Task: estimate the PBEsol result for CoCu2Al6 (P-3m1).
Answer: E_form -0.22 eV/atom

Task: estimate the r²SCAN result for L10 FeNi (P4/mmm) (at 1.5 GPa).
Answer: cell volume per atom 11.1 Å3/atom
When FeNi (P4/mmm) at ambient pressure is measured, the volume is 11.49 Å³/atom (diffraction).

Q: What does r²SCAN give for tetragonal WCrO6 (P4/mmm) (-1% (001) biaxial strain)?
A: The lattice parameter along the a axis is 5.178 Å, the lattice parameter c is 3.751 Å, the density ρ is 5.479 g/cm³, the avg. NN distance r_NN is 1.816 Å, the minimum distance from W to its nearest neighbors is 1.875 Å and the largest W–ligand distance in the first coordination shell is 1.881 Å.

Task: estimate the MACE-MPA-0+D3(BJ) (machine-learned potential) result for monoclinic ordered Zr0.5Ti0.5I4 (C2).
Answer: cell volume per atom 38.5 Å3/atom

Task: estimate the r²SCAN result for Pt2SSe3 (Cm) (remark: doubtful: it includes the strain energy of another functional's geometry).
Answer: E_form -0.43 eV/atom

Task: estimate the PBEsol result for trigonal TiMoN2 (P-3m1).
Answer: cell volume per atom 9.6 Å3/atom

Task: estimate the PBEsol result for tetragonal Ba2YCu3O8 (P4/mmm) (P = 8 GPa).
Answer: cell volume per atom 11.5 Å3/atom

Task: estimate the r²SCAN result for hexagonal La2O3 (P-3m1) (+3% biaxial strain in the (0001) plane, other dimensions held).
Answer: lowest Γ-point phonon frequency excluding acoustic modes (imaginary reported as negative) 94.01 cm⁻¹, direction-averaged optical dielectric constant 4.419, n_∞ (orientational average) 2.102 and linear birefringence (e-ray index minus o-ray index) -0.011
Experiment gives unstrained La2O3 (P-3m1) an electronic permittivity of 4 (from refractive index squared) and a refractive index of 2.03 (at 589 nm, only one index listed).

Q: What does PBE give for L12 NbRh3?
A: The cell volume per atom is 14.8 Å3/atom.
In experiments on it, the volume is 14.34 Å³/atom (diffraction).

Q: What does r²SCAN give for rhombohedral MgGeO3 (R32) (+0.8% (11-20) biaxial strain)?
A: The effective mass of electrons is 0.33 m_0.

Task: estimate the PET-MAD-S 1.6 (machine-learned potential) result for trigonal PbSi3Ge4 (P3m1).
Answer: Voigt–Reuss–Hill shear modulus 34.53 GPa, Hill-averaged Young's modulus 87.67 GPa, elastic stiffness constant C11 111.5 GPa, elastic stiffness constant C12 39.62 GPa, elastic stiffness constant C13 35.03 GPa and elastic stiffness constant C33 129.1 GPa

Q: What does PBE give for tetragonal ordered Hf0.5Ti0.5O2 (I-4m2) (+1.5% (001) biaxial strain)?
A: The cell volume per atom is 13.1 Å3/atom.